MACE-MPA-0 (machine-learned potential) run on ordered In0.25Al0.75Sb0.5As0.5 (space group R3m) finished: elastic stiffness c44 = 20.60 GPa, Poisson's ratio (Voigt–Reuss–Hill average) = 0.306, empirical-model Hv = 3.498 GPa, longitudinal wave velocity of the polycrystalline aggregate = 4.341 km s⁻¹, S-wave velocity of the polycrystalline material = 2.294 km s⁻¹, Debye temperature (elastic) = 252.1 K
HSE06 run on ordered Cd0.5Hg0.5Se0.25Te0.75 (space group Fmm2) finished: formation energy = -0.4 eV/atom
PBEsol run on anatase titanium dioxide, +2.25% shear strain between [001] and [100] finished: calculated direct gap E_g,dir = 2.482 eV [observed: unstrained TiO2 (anatase, I41/amd): smallest direct gap 3.98 eV (experiment quoted from earlier work)]
optB88-vdW run on strontium sulfide (Sr2S3) (space group P-1) (remark: doubtful) finished: direction-averaged hole mass m_h (harmonic mean) = 1.131 m_e
MS-PBEl run on Ba2BiSb3O8 (space group Cm) (remark: doubtful) finished: direction-averaged hole mass m_h (harmonic mean) = 1.625 m_e
mTASK run on ordered Cd0.75Hg0.25Se (space group Pmm2) finished: direction-averaged hole mass m_h (harmonic mean) = 0.270 m_e
r2SCAN run on B2Al5P7 (space group R3m) finished: direction-averaged hole mass m_h (harmonic mean) = 0.381 m_e
PBEsol run on NaSbV4O12 (space group P-1) finished: calculated E_g = 1.4 eV
HSE06 run on UIr intermetallic (space group P21/c), +4.5% uniaxial strain along [010] finished: calculated E_g = 0.0 eV [observed: unstrained UIr (P21/c): band gap 0 eV (a metal, no gap)]
r2SCAN run on alpha-iron finished: elastic stiffness c12 = 162.1 GPa, elastic stiffness c44 = 101.1 GPa, maximum spin magnetic moment on a single atom = 2.716 μ_B, Poisson's ratio (Voigt–Reuss–Hill average) = 0.340, longitudinal wave velocity of the polycrystalline aggregate = 5.896 km s⁻¹, S-wave velocity of the polycrystalline material = 2.903 km s⁻¹ [observed: C12 140 GPa (α, 298 K), C44 117 GPa (298 K, ambient conditions), ordered moment 2.2 μB (bcc, for Fe, 0 K, neutron diffraction), Poisson's ratio 0.279 (polycrystal), longitudinal speed of sound 5950 m/s (293 K), transverse speed of sound 3.26 km/s (polycrystal)]
PBEsol run on Ba2Sr2LiZn intermetallic (space group Amm2) finished: mean atomic volume = 41 Å^3/atom
PBEsol+SOC run on Heusler CeAg2In finished: net magnetization = 0.1 μ_B/atom
optPBE-vdW run on ZrTa2SiC4 (space group R3m) finished: mean atomic volume = 11 Å^3/atom
PBEsol run on Ta2RhAuCo2Cd2 (space group P-4m2), +1% biaxial strain in the (110) plane finished: net magnetization = 0.1 μ_B/atom
v2-sregTM run on CoCu2Al2 intermetallic (space group I4/mmm) finished: net magnetization = 0.3 μ_B/atom
HSE06 run on NbMoW4CN5 (space group Pm) finished: mean atomic volume = 10 Å^3/atom
HSE06 run on CoRuAg16 intermetallic (space group C2/m) finished: net magnetization = 0.2 μ_B/atom
HSE06 run on cesium sodium gallium bromide (Cs2NaGaBr6) (space group Fm-3m), on the lattice of Cs2NaInBr6 finished: electron effective mass m* = 0.36 m_e
PET-OMAD-S (machine-learned potential) run on HgGeZn2Te4 (space group C2/m) finished: mean atomic volume = 24 Å^3/atom
LDA+SOC run on TaNb2Ni2Al7 intermetallic (space group Cm), at 16 GPa finished: DOS near E_F (about ±0.4 eV) = 0.556 states/eV per atom
PBEsol run on barium lead telluride (BaPb2Te3) (space group P-3m1) finished: formation energy = -0.8 eV/atom
GFN1-xTB (tight binding) run on silicon carbide (space group P3m1), -1% uniaxial strain along [1-100] finished: direction-averaged hole mass m_h (harmonic mean) = 0.965 m_e, strain energy = 1.249 meV per atom, uniaxial tensile stress (negative in compression) = -3.544 GPa [observed: unstrained SiC (6H, P63mc): hole mass 1 m_e]
vdW-DF3-opt2 run on Pb2Ge3C (space group Cm) finished: DOS near E_F (about ±0.2 eV) = 0.155 states/eV per atom
LDA run on ordered CoNiGe0.5Si0.5 (space group P4mm), on the lattice of Pt2Ni2GeSi finished: DOS near E_F (about ±0.2 eV) = 1.424 states/eV per atom, spin polarization P close to the Fermi level = -65.00 %, maximum spin magnetic moment on a single atom = 0.695 μ_B